DFT results

NaTi5O4 [R-3m] by r2SCAN+rVV10 -> calculated bandgap 0.00 eV
Cs2PtGeO4 [P4_2/n] by HSEsol -> calculated bandgap 0.76 eV
Cu2SiSe3 [Cmc21] by HSE -> calculated bandgap 1.72 eV
BaAgScSeS2 [P2_1/m] by DD-RSH-CAM with spin-orbit coupling -> calculated bandgap 1.60 eV
AuAl7F24 [P-1], non-spin-polarized by r2SCAN0 -> calculated bandgap 3.64 eV
rhombohedral neodymium aluminum oxide by HSE (remark: 4f levels left out) -> calculated bandgap 5.81 eV
Zn8RhGe6TaO24 [P-1] by r2SCANh -> calculated bandgap 2.60 eV
Cd3TeSe2 [P3m1] by G0W0 with spin-orbit coupling -> calculated bandgap 0.94 eV
Ba2SrH4Cl2 [I4/mmm] by HSE -> calculated bandgap 3.69 eV
CaBiAlTiO6 [R3] by HSE -> calculated bandgap 4.29 eV
La6PtBr10 [P-1] by HSE -> calculated bandgap 0.71 eV
sodium bismuth disulfide [I4_1/amd] by G0W0 with spin-orbit coupling -> calculated bandgap 0.49 eV; vs experimental value: NaBiS2 (alloy, Fm-3m): band gap = 1.4 eV (nanostructure, optical absorption)
LiAl2SbTe2 [I-4m2] by r2SCAN+rVV10 -> calculated bandgap 1.63 eV
RuTeS [P213], start: r²SCAN by GW (G0W0@r2SCAN) -> calculated bandgap 0.75 eV
PbGd8O13 [C2/m] by r²SCAN -> calculated bandgap 2.47 eV
CaTi4Sn3O12 [P21/m] by r²SCAN -> calculated bandgap 1.85 eV
La2Ti3O9 [P-3c1] by HSE -> calculated bandgap 3.65 eV
HgW2SeS3 [P2/m] by HSE -> calculated bandgap 0.54 eV
Na2PaI6 [Pnnm] by HSE -> calculated bandgap 3.25 eV
wurtzite aluminium nitride [P6_3mc] by DD-r2SCANH -> calculated bandgap 6.65 eV; vs experimental value: band gap = 6.2 eV (wurtzite, 298 K)
HfSbTe4 [P2/m] by r2SCAN+rVV10 -> calculated bandgap 0.00 eV
Ba2Pt3O8 [C2/m] by HSE -> calculated bandgap 2.48 eV
BiTiSbO6 [P312] by HSE -> calculated bandgap 3.09 eV
Be2BPN4 [Pc] by TASK -> calculated bandgap 5.93 eV